Simulation summary

| Crystal | Symmetry | measured | Functional | Remark | Result |
|---|---|---|---|---|---|
| CaGeO3 | R-3 | CaGeO3 (Pnma): volume 10.32 Å³/atom (diffraction) | r²SCAN | - | volume per atom 11.6 A^3/atom |
| Ca2CuN2 | I4/mmm | - | r²SCAN | the magnetic order is undecided | net magnetic moment μ 0.19 μB/atom |
| (10-11) RbAuZn surface | P-3m1 | - | r²SCAN | - | E_surf 0.44 J/m² |
| KCa2CuV2O8 | P-1 | - | HSE | - | computed direct gap Eg^dir 3.28 eV; volumetric mass density 2.92 g/cm³; energy above the convex hull of competing phases 68 meV atom⁻¹ |